Simulation summary

* Mg₃Hg₃Se₂Te₄ in P3m1: HSE06 calculated bandgap energy 0.76 eV
* Ag₈Ga in I4/mmm: HSE06 calculated bandgap energy 0.00 eV
* As₄Te₃S₃ in Cm: r²SCAN-L calculated bandgap energy 0.82 eV
* Ni₃Ga in I4/mmm: HSE06 calculated bandgap energy 0.00 eV; vs observed: Ni3Ga (Cu3Au type, Pm-3m): band gap = 0 eV (a metal, no gap)
* VNiSi in Pnma, +2.4% uniaxial strain along [001]: PBEsol calculated bandgap energy 0.00 eV
* ZnCdMnNbO₆ in P1, spins ferromagnetic: HSE06 calculated bandgap energy 2.50 eV
* HfNi₄Au in F4̄3m: AM05 calculated bandgap energy 0.00 eV
* C14H24N2NiO15P4 in C2/c, at 1 GPa: r²SCAN+rVV10 calculated bandgap energy 2.94 eV
* monoclinic ZrO2 in P21/c, -4.5% uniaxial strain along [001]: HSE06@PBE calculated bandgap energy 5.89 eV; vs observed: unstrained ZrO2 (P21/c): band gap = 5.5 eV
* In₃GaP₄ in R3̄m, at 1.5 GPa: HSE06 calculated bandgap energy 0.00 eV; vs observed: In0.75Ga0.25P (P63mc): band gap = 1.6 eV (nanostructure, 10 K, photoluminescence assigned to band-to-band emission)
* Sc₄Se₃Te₃ in R3̄m, -1.5% biaxial strain in the (0001) plane: HSE06+D3 calculated bandgap energy 0.87 eV
* C₈H₆N₂O₂S₄ in P1̄, at 2 GPa: TASK calculated bandgap energy 1.35 eV
* MnCo₂Pd₉ in P4/mmm: HSE03 calculated bandgap energy 0.00 eV
* Ga4SeS3 in Cm: r²SCAN0 calculated bandgap energy 3.04 eV
* Al₂STe₂ in C2/m: r²SCAN+D3(BJ) calculated bandgap energy 2.28 eV
* Y₂CoAgO₆ in R3̄: HSE06 (remark: doubtful) calculated bandgap energy 1.62 eV